First-principles data

PBE predicts that La$_2$NiAlO$_6$ (lanthanum nickel aluminum oxide) in C2/m has a V/N of 11.5 Å³ per atom.
PET-OMAD-S (machine-learned potential) gives RbYS2 in R-3m (+2% biaxial strain in the (11-20) plane) a V/N of 27.2 Å³ per atom. In experiments on unstrained RbYS2 (R-3m), the volume is 26.95 Å³/atom (302 K, diffraction).
AM05 gives cubic perovskite cesium germanium triiodide a V/N of 41.0 Å³ per atom. In the lab, CsGeI3 (R3m) shows a volume of 42.79 Å³/atom (293 K, diffraction).
PET-OMat-S (machine-learned potential) gives the Cu-Pt-Ni compound Cu$_2$PtNi in Cmmm a V/N of 12.7 Å³ per atom.
PBEsol gives CsInO2 in P63/mmc a V/N of 16.7 Å³ per atom.
PBEsol+D3(BJ) gives Ga2AlAs2Sb in I-4m2 a V/N of 24.4 Å³ per atom.
PBE predicts that Pb$_3$Hf$_2$TiO$_9$ (lead hafnium titanium oxide) in P4/mmm (at 8 gigapascals) has a V/N of 13.2 Å³ per atom.
PBEsol+D3 predicts that magnesia in P4/nmm has a V/N of 13.9 Å³ per atom. As measured, MgO (Fm-3m) has a volume of 9.35 Å³/atom (300 K, diffraction).
PBE gives PbSrHf$_2$O$_6$ (lead strontium hafnium oxide) in P4/mmm (at 3 gigapascals) a V/N of 14.0 Å³ per atom.
PBEsol gives Ga$_4$N$_2$PAs in I-42m (+3% equibiaxial strain in (110)) a V/N of 16.5 Å³ per atom.
PBE gives Ni4SiGeO8 in F-43m (-3% biaxial strain in the (001) plane) a V/N of 9.6 Å³ per atom.
optB88-vdW gives InSbSTe2 in R3m a V/N of 30.5 Å³ per atom.
PBEsol predicts that ordered Hf$_{0.6}$Zr$_{0.4}$O$_2$ in R-3m (at 4 gigapascals) has a V/N of 10.5 Å³ per atom.
PBEsol predicts that ordered Ga$_{0.125}$Al$_{0.875}$P in Pm (+2% uniaxial strain parallel to [010]) has a V/N of 20.6 Å³ per atom.
GFN1-xTB (tight binding) gives WS2 in P63/mmc (+1% biaxial strain in the (0001) plane) a V/N of 17.4 Å³ per atom. Experiment gives unstrained WS2 (P63/mmc) a volume of 17.68 Å³/atom (diffraction).
PW91 gives ordered Ga$_{0.5}$Al$_{0.5}$P in P3m1 (at 0.5 gigapascals) a V/N of 20.9 Å³ per atom.
LDA predicts that Li$_2$MnO$_2$ (lithium manganese oxide) in P-3m1 has a V/N of 8.9 Å³ per atom. Measurements on it find a volume of 9.38 Å³/atom (diffraction).
LDA predicts that TaWMo$_2$Se$_8$ (tantalum tungsten molybdenum selenide) in Pmm2 has a V/N of 19.7 Å³ per atom.
PBE predicts that Re$_3$MoO$_{12}$ (rhenium molybdenum oxide) in Im-3m has a V/N of 13.7 Å³ per atom.
EAM (force field) gives the Ti-Ta-Al compound TiTaAl$_6$ in Cmmm (-2% equibiaxial strain in (001)) (remark: doubtful: it relaxed to a cell whose proportions differ from the given one's by over 8%) a V/N of 16.5 Å³ per atom.
MACE-MPA-0 (machine-learned potential) gives the Ti-Cu-Al compound Ti$_3$CuAl$_2$ in P2/m (+1% equibiaxial strain in (001)) a V/N of 15.8 Å³ per atom.
r²SCAN predicts that rock-salt strontium sulphide in Fm-3m (+2% uniaxial strain parallel to [001]) has a V/N of 28.0 Å³ per atom. When unstrained SrS (Fm-3m) is measured, the volume is 27.27 Å³/atom (diffraction).
PBE+D3(BJ) gives ordered TlGaSe$_{1.5}$Te$_{0.5}$ in P3m1 a V/N of 28.5 Å³ per atom.
PBEsol gives Pb$_2$NbSnO$_6$ (lead niobium tin oxide) in P4mm a V/N of 14.5 Å³ per atom.
r²SCAN predicts that NaBiSn$_2$O$_6$ (sodium bismuth tin oxide) in P4mm (at 4.5 gigapascals) has a V/N of 13.1 Å³ per atom.
r²SCAN predicts that GaB$_2$N$_3$ in P3m1 has a V/N of 7.7 Å³ per atom.
PBEsol predicts that Ga$_2$BAl$_3$N$_6$ in P31m (-2% equibiaxial strain in (0001)) has a V/N of 9.5 Å³ per atom.
PBEsol predicts that the Pd-Li compound PdLi$_3$ in Pm-3m has a V/N of 14.2 Å³ per atom. In the lab, PdLi3 (Fm-3m) shows a volume of 14.80 Å³/atom (diffraction).
PBE gives ordered Cd$_{0.5}$Zn$_{0.5}$Te in P-4m2 (+2.4% equibiaxial strain in (110)) a V/N of 32.7 Å³ per atom.
PET-OMat-S (machine-learned potential) gives the Rh-Co-Al compound Rh$_5$CoAl$_6$ in Cmmm a V/N of 13.2 Å³ per atom.
GFN1-xTB (tight binding) predicts that HfTi2V2N5 in Immm has a V/N of 8.6 Å³ per atom.
PBEsol gives Ta$_2$W$_3$Ge$_5$Si$_5$ in Cm a V/N of 14.5 Å³ per atom.